Calculated properties

[DFT (LDA)] rhombohedral AgCNS in R3m, +1.5% uniaxial strain along [1-100], other dimensions held: calculated VBM–CBM gap = 2.0 eV; vs experimental value: AgCNS (C2/c): band gap 3.4 eV (powder, nanostructure, diffuse reflectance)
[DFT-r2SCAN] tetragonal Zn5S2SeTe2 in I-4m2: calculated VBM–CBM gap = 1.5 eV